compound; symmetry; system; method; computed bandgap energy [eV]; experiment
pyrope (Mg3Al2Si3O12); -; geometry: r2SCAN; r2SCANh; 6.95; band gap 8.7 eV (pyrope, 300 K, normal-incidence specular reflectance)
Cs3Sb2Br9; P-3m1; on the r2SCAN+rVV10 structure; HISS; 2.60; optical gap 2.66 eV (powder, exciton absorption peak)